Computed values

nickel metavanadate (NiV2O6) [C2/c]
functional: PBEsol
remark: doubtful: two programs disagree under PBEsol
computed VBM–CBM gap: 0.89 eV

Sc2ZrCoCu2Al3 (010) [Amm2], thickness t = 17.0 Å
functional: LDA
computed VBM–CBM gap: 0.00 eV

AuTlBr4 [C2/m], freestanding sheet, 3-layer-thick film
functional: LDA
computed VBM–CBM gap: 0.63 eV

InGa2Al3P6 (100) [C2], thickness t = 5.9 Å
functional: HSE06
computed VBM–CBM gap: 1.23 eV

Cd3S2Se [Cc]
functional: HSEsol
computed VBM–CBM gap: 1.80 eV

CuCd2InSe4 (010) [Cm], thickness t = 10.5 Å
functional: HISS
computed VBM–CBM gap: 1.79 eV
measured: bulk CuCd2InSe4 (alloy, F-43m): band gap = 1.05 eV

CrIrNi (010) [P2_1/m], thickness t = 4.2 Å
functional: PBEsol
computed VBM–CBM gap: 0.00 eV

ScHfTe4 [P2/m], freestanding sheet, 1 ML
functional: r2SCAN+D3(BJ)
computed VBM–CBM gap: 0.00 eV